formula; symmetry; method; mean atomic volume of the structure optimised with a machine-learned potential and not with DFT [Å3/atom]; E_f (MLIP energy and geometry, not DFT-relaxed) [eV/atom]; ΔE_MLIP vs. competing phases (MLIP-relaxed, not DFT-relaxed) [meV/atom]; lab value
CoPd8Se8; P-4; a learned potential, on a structure that the potential relaxed and DFT didn't; 18.96; -0.306; 79; -
AuRuF7; #14; a learned potential, on a structure that the potential relaxed and DFT didn't; 14.61; -1.326; 21; -
GeNb2O7; #72; a learned potential, on a structure that the potential relaxed and DFT didn't; 13.29; -2.507; 94; -
Sm5Co7BH9; #129; a learned potential, on a structure that the potential relaxed and DFT didn't; 12.01; -0.451; 27; -
Zn2InCrS5; Cmc21; a learned potential, on a structure that the potential relaxed and DFT didn't; 19.59; -0.767; 165; -
SmScRu2Si2; #189; a learned potential, on a structure that the potential relaxed and DFT didn't; 16.66; -0.771; 98; -
Pt2VGa; #194; a learned potential, on a structure that the potential relaxed and DFT didn't; 15.45; -0.489; 183; -
BiRh3S6; #29; a learned potential, on a structure that the potential relaxed and DFT didn't; 17.67; -0.426; 97; -
Hg3IrO6; Ia-3; a learned potential, on a structure that the potential relaxed and DFT didn't; 14.61; -0.422; 127; -
WP; I41md; a learned potential, on a structure that the potential relaxed and DFT didn't; 14.38; -0.373; 45; WP (Pnma): volume = 14.39 Å³/atom (diffraction)
NaNb4B6S2; #164; a learned potential, on a structure that the potential relaxed and DFT didn't; 11.41; -0.912; 54; -
V4Rh3; #148; a learned potential, on a structure that the potential relaxed and DFT didn't; 13.51; -0.293; 119; -
Mn2Rh12P7; P-6; a learned potential, on a structure that the potential relaxed and DFT didn't; 13.63; -0.696; 48; -
SrCuOF; #13; a learned potential, on a structure that the potential relaxed and DFT didn't; 17.10; -2.528; 71; -
CaNi; #88; a learned potential, on a structure that the potential relaxed and DFT didn't; 21.16; -0.023; 88; -
TaRuCu; #62; a learned potential, on a structure that the potential relaxed and DFT didn't; 14.47; -0.113; 151; -